We ran HSE06 on Lu4FeCd3 (space group P4/mmm) and found that its average volume per atom is 22.9 Å³/atom.
We ran BEEF-vdW on HoSH (space group P-6m2) and found that its average volume per atom is 15.4 Å³/atom.
When Au3Sc3S3Te2Se (space group Cm) is calculated with r²SCAN, the average volume per atom is 23.9 Å³/atom.
We ran PET-MAD-S 1.6 (machine-learned potential) on Ba3Li3CdAu4 (space group Cm) and found that its average volume per atom is 25.9 Å³/atom.
When Ti2SnPtS8 (space group P2/m) is calculated with r2SCAN+D3(BJ), the average volume per atom is 20.2 Å³/atom.
We ran HSE06 on Y2CoIr2Ni (space group C2/m) and found that its average volume per atom is 16.2 Å³/atom.
We ran MACE-MPA-0 (machine-learned potential) on SrCa2Te3 (space group C2/c) and found that its average volume per atom is 34.5 Å³/atom.
We ran MACE-MPA-0 (machine-learned potential) on BaGe7P12 (space group R-3) (+1% biaxial strain in the (0001) plane) and found that its average volume per atom is 22.0 Å³/atom.
When Pb3Zn2S2Te3 (space group Imm2) is calculated with AM05, the average volume per atom is 33.5 Å³/atom.
We ran r²SCAN on Ca5Mn5O13 (space group P4/m) (remark: not the ground state) and found that its average volume per atom is 11.3 Å³/atom.
We ran PBEsol on TaCr4Al3 (space group P4/mmm) and found that its average volume per atom is 13.9 Å³/atom.
We ran LDA on C3H3N3S3 (space group P-1) (at 2 GPa) (remark: doubtful: the cell isn't fully relaxed) and found that its average volume per atom is 11.0 Å³/atom. Experiment gives C3H3N3S3 (P-1) at ambient pressure a volume of 13.54 Å³/atom (173 K, diffraction).